DFT results

| formula | symmetry | system | method | remark | volume [Å³/atom] | experiment |
|---|---|---|---|---|---|---|
| MgHgGe2As4 | I-4 | +1.2% uniaxial strain along [001] | DFT-r2SCAN | - | 25.1 | - |
| Sn3Ge3Se2Te4 | Cm | - | DFT-r2SCAN | - | 29.1 | - |
| BaZnPH | P3m1 | - | DFT-r2SCAN | - | 19.4 | - |
| anatase (TiO2) | - | - | PET-MAD-S 1.6 (machine-learned potential) | - | 11.3 | volume 11.17 Å³/atom (diffraction) |
| monoclinic Cu2GeS3 | - | +1.5% biaxial strain in the (001) plane | r²SCAN+D3(BJ)-ATM | - | 18.4 | - |
| Mn2YBiO6 | R3 | - | r²SCAN+rVV10 | - | 11.6 | - |
| Cs2PuCl6 | P-3m1 | +1.6% biaxial strain in the (11-20) plane | DFT-PBEsol | - | 32.2 | unstrained Cs2PuCl6 (P-3m1): volume 32.26 Å³/atom (diffraction) |
| MgAlNS | P4/mmm | - | DFT-PBEsol | - | 12.6 | - |
| In2S3 | I41md | - | PET-OMat-S+D3(BJ) (machine-learned potential) | - | 29.8 | In2S3 (R-3c): volume 21.83 Å³/atom (diffraction) |
| CuCrO2 | Cmcm | - | optPBE-vdW | - | 11.1 | CuCrO2 (R-3m): volume 10.91 Å³/atom (diffraction) |
| SnSi5 | I-4m2 | - | DFT-r2SCAN | - | 22.3 | - |
| Zr2NbC2 | C2/c | - | DFT-PBEsol | - | 14.5 | - |
| Sr5Ca3Ru2N8 | P1 | - | DFT-r2SCAN | - | 16.9 | - |
| LuRh2PtB | P4/mmm | - | DFT-r2SCAN | - | 14.6 | - |
| ordered Ge0.25Si0.75 | P-4m2 | at 1 GPa | PET-MAD-S 1.6 (machine-learned potential) | - | 20.5 | - |
| Sr2MgAlIn2 | Cm | +2.25% uniaxial strain along [010] | PET-OMAD-S (machine-learned potential) | - | 28.2 | - |
| LuSbI6 | C2 | +2% biaxial strain in the (001) plane | HSE06+D3(BJ) | - | 40.2 | - |
| TiNiSi4 | R-3m | -0.75% uniaxial strain along [11-20] | DFT-HSE06 | - | 14.4 | - |
| CsRbLi2Hg2S4 | Cmm2 | - | DFT-PBEsol | - | 25.9 | - |
| Se2S | C2 | +0.5% biaxial strain in the (010) plane | r²SCAN+rVV10 | doubtful: it relaxed to a cell whose proportions differ from the given one's by over 8% | 26.1 | - |
| Y3NO3 | R-3m | - | PET-OMAD-S (machine-learned potential) | - | 15.4 | - |
| NaInS2 | P-3m1 | - | DFT-PBEsol | - | 20.9 | NaInS2 (R-3m): volume 20.76 Å³/atom (diffraction) |
| Si2Ge3C | Imm2 | - | DFT (LDA) | - | 17.2 | - |
| KLaHf2O6 | P4/mmm | - | DFT-r2SCAN | - | 13.7 | - |
| ScPt6Zn | P4/mmm | - | PET-OMat-S (machine-learned potential) | - | 15.6 | - |
| Mo2VRh | P4/mmm | - | OFR2 | - | 14.4 | - |
| Ca6CuAu2Bi3 | Immm | - | PBEsol+D3(BJ) | - | 24.6 | - |
| WAlO4 | C2/m | - | DFT-HSE06 | - | 9.8 | volume 9.78 Å³/atom (diffraction) |
| MgS2 | Pa-3 | - | r²SCAN+D3(BJ)-ATM | - | 18.7 | - |
| KNbO3 | Amm2 | -1.6% biaxial strain in the (010) plane | DFT-r2SCAN | - | 12.7 | unstrained KNbO3 (Amm2): volume 12.94 Å³/atom (diffraction) |
| Sc4Bi2AsTe | Cmmm | - | DFT (LDA) | - | 23.5 | - |
| TiRu7 | Cmm2 | - | DFT-r2SCAN | - | 13.7 | - |